[PBEsol] 8H-ZnS [P63mc]: atomic volume = 19.2 Å3/atom; vs lab value: volume = 19.71 Å³/atom (8-layer polytype, diffraction)
[rigid-ion Morse (force field)] ordered Mg0.5Zn0.5O [P3m1], (0001) biaxial strain, ε = -0.75%: E_strained − E_unstrained = 0.660 meV/atom, average in-plane stress (tensile positive) = -1.221 GPa
[PBEsol] SnO, 2D form: lowest Γ-point phonon frequency excluding acoustic modes (imaginary reported as negative) = 108.5 cm⁻¹
[vdW-DF] ZrTi3O8 [Cmmm], -0.8% biaxial strain in the (010) plane (remark: doubtful): CBM effective mass = 1.03 m0
[HSE06@PBE] tetragonal YOCl [P4/nmm]: computed E_g (direct) = 6.554 eV
[PBE] TiVMnCo [P4mm]: magnetic moment = 0.21 μ_B/atom
[PBE] Cu6InSn [P4/mmm], -1% biaxial strain in the (001) plane: atomic volume = 14.4 Å3/atom
[EAM (force field)] Co2AgCu [P-6m2] (remark: without LO-TO splitting): maximum zone-center phonon frequency (no LO-TO splitting) = 270 cm⁻¹